{"compound": "ordered In0.5Ga0.5N", "space_group": "P3m1, #156", "system": "under biaxial strain of -1.5% in the (11-20) plane", "method": "GFN1-xTB (tight binding)", "V/N [Å3/atom]": 14.7}
{"compound": "CTe3O", "space_group": "Cm, #8", "method": "rev-vdW-DF2", "V/N [Å3/atom]": 22.2}
{"compound": "CdI2-type NiTe2", "system": "under biaxial strain of -2% in the (0001) plane", "experiment": "unstrained NiTe2 (P-3m1): volume = 22.94 Å³/atom (diffraction)", "method": "PBE+D3(BJ)", "V/N [Å3/atom]": 21.4}
{"compound": "Cd2BiAsS6", "space_group": "P-31m, #162", "system": "P-31m ordered phase, 33% dissimilar pairs", "method": "PET-MAD-S 1.6 (machine-learned potential)", "V/N [Å3/atom]": 25.1}
{"compound": "ordered W0.75Mo0.25Se2", "space_group": "Pmm2, #25", "method": "GFN1-xTB (tight binding)", "V/N [Å3/atom]": 19.0}
{"compound": "Hf3Ti3C4", "space_group": "P3m1", "system": "at 12 GPa", "method": "GGA-PBEsol", "V/N [Å3/atom]": 12.6}
{"compound": "HfTi2NiSi4", "space_group": "Pm, #6", "system": "pressure: 5 GPa", "method": "GGA-PBEsol", "V/N [Å3/atom]": 14.2}
{"compound": "Al8C3Si3", "space_group": "Cm, #8", "method": "MACE-MPA-0 (machine-learned potential)", "V/N [Å3/atom]": 15.0}
{"compound": "3R-WS2", "space_group": "R3m, #160", "system": "pressure: 1 GPa", "experiment": "WS2 (R3m) at ambient pressure: volume = 17.74 Å³/atom (diffraction)", "method": "PET-OMAD-S+D3(BJ) (machine-learned potential)", "V/N [Å3/atom]": 16.2}
{"compound": "AuAgIn2Sn6", "space_group": "C2, #5", "method": "GGA-PBEsol", "V/N [Å3/atom]": 24.7}
{"compound": "CuSbS2", "space_group": "Pnma", "experiment": "volume = 20.70 Å³/atom (diffraction)", "method": "PBE+D3(BJ)", "V/N [Å3/atom]": 20.0}
{"compound": "GeBi3InTe7", "space_group": "P3m1, #156", "method": "rev-vdW-DF2", "V/N [Å3/atom]": 32.7}
{"compound": "anatase-type SnO2", "experiment": "SnO2 (P42/mnm): volume = 11.92 Å³/atom (diffraction)", "method": "rigid-ion Morse (force field)", "V/N [Å3/atom]": 13.2}
{"compound": "Ba2ZrTaO6", "space_group": "P4/mmm, #123", "system": "+1% strain applied along the [100] axis", "method": "GGA-PBEsol", "V/N [Å3/atom]": 14.1}
{"compound": "Fe2CoMn", "space_group": "Imm2, #44", "method": "PET-OMat-S (machine-learned potential)", "V/N [Å3/atom]": 10.3}
{"compound": "cubic SrSnO3", "system": "+2% strain applied along the [111] axis", "experiment": "unstrained SrSnO3 (Pnma): volume = 13.07 Å³/atom (diffraction)", "method": "GGA-PBEsol", "V/N [Å3/atom]": 13.5}
{"compound": "ordered Ta0.25Nb0.75P", "space_group": "Cc, #9", "system": "Cc ordered phase, 50% dissimilar pairs", "method": "GGA-PBEsol", "V/N [Å3/atom]": 15.5}
{"compound": "Ge2N2O", "space_group": "Cmc2_1, #36", "experiment": "volume = 13.68 Å³/atom (diffraction)", "method": "r²SCAN", "V/N [Å3/atom]": 13.9}
{"compound": "Sb2Ni2Ga2O9", "space_group": "Pbam, #55", "method": "PBE+U", "V/N [Å3/atom]": 13.6}
{"compound": "HfZrTiN3", "space_group": "Imm2", "system": "+0.8% uniaxial strain along [100]", "method": "r²SCAN", "V/N [Å3/atom]": 11.2}
{"compound": "rock-salt SiC", "space_group": "Fm-3m", "experiment": "SiC (51-layer polytype, R3m): volume = 10.34 Å³/atom (diffraction)", "method": "GGA-PBE", "V/N [Å3/atom]": 8.3}
{"compound": "Zr2Nb4C3N3", "space_group": "P3m1, #156", "system": "under biaxial strain of -1.2% in the (10-10) plane", "method": "SevenNet-0 (machine-learned potential)", "V/N [Å3/atom]": 11.5}
{"compound": "NiPt3Si4", "space_group": "Pm, #6", "method": "GGA-PBE", "V/N [Å3/atom]": 14.6}
{"compound": "Ti", "space_group": "P6/mmm, #191", "system": "-0.5% strain applied along the [11-20] axis", "experiment": "unstrained Ti (P63/mmc): volume = 17.66 Å³/atom (diffraction)", "method": "GFN1-xTB (tight binding)", "V/N [Å3/atom]": 18.2}
{"compound": "SrAl2HfO6", "space_group": "P4/mmm, #123", "system": "pressure: 2 GPa", "method": "GGA-PBEsol", "V/N [Å3/atom]": 9.8}
{"compound": "TiSnTe4", "space_group": "P2/m", "system": "at 4 GPa", "method": "LDA", "V/N [Å3/atom]": 26.2}
{"compound": "La3NbO7", "space_group": "Cmcm, #63", "system": "+1.2% strain applied along the [100] axis", "experiment": "unstrained La3NbO7 (Cmcm): volume = 15.01 Å³/atom (diffraction)", "method": "r²SCAN", "V/N [Å3/atom]": 15.0}
{"compound": "Ga2Al3Sb2As3", "space_group": "Cm, #8", "method": "PET-OMat-S (machine-learned potential)", "V/N [Å3/atom]": 26.0}
{"compound": "Ta2O5", "space_group": "Pmmn, #59", "system": "under biaxial strain of +1% in the (100) plane", "experiment": "unstrained Ta2O5 (Pmmm): volume = 12.73 Å³/atom (diffraction)", "method": "GGA-PBE", "V/N [Å3/atom]": 14.3}
{"compound": "B3 LiCl", "experiment": "LiCl (Fm-3m): volume = 17.00 Å³/atom (diffraction)", "method": "PET-OMAD-S (machine-learned potential)", "V/N [Å3/atom]": 20.1}
{"compound": "wurtzite GaAs", "experiment": "GaAs (F-43m): volume = 22.59 Å³/atom (diffraction)", "method": "GGA-PBE", "V/N [Å3/atom]": 24.0}
{"compound": "YSc2Ga2N5", "space_group": "Imm2", "system": "+1.6% uniaxial strain along [001]", "method": "LDA", "V/N [Å3/atom]": 11.1}